Simulation summary

PBEsol gives B2 ScZn (Pm-3m) a length of lattice vector a of 3.302 angstrom, a density ρ of 5.088 g/cm3, an average nearest-neighbor distance ⟨dNN⟩ of 2.860 angstrom and an average distance from Zn to its 8 nearest neighbors of 2.860 angstrom. In experiments on it, a = 3.35 Å (diffraction). PBEsol gives rock-salt SnSe (Fm-3m) a length of lattice vector a of 5.941 angstrom, a density ρ of 6.263 g/cm3, an average nearest-neighbor distance ⟨dNN⟩ of 2.970 angstrom and an average distance from Se to its 6 nearest neighbors of 2.970 angstrom. Experimentally, it has a = 6.023 Å (NaCl type). Experimentally, SnSe (orthorhombic distorted rock salt, Pnma) has a density of 6.18 g/cm³ (300 K).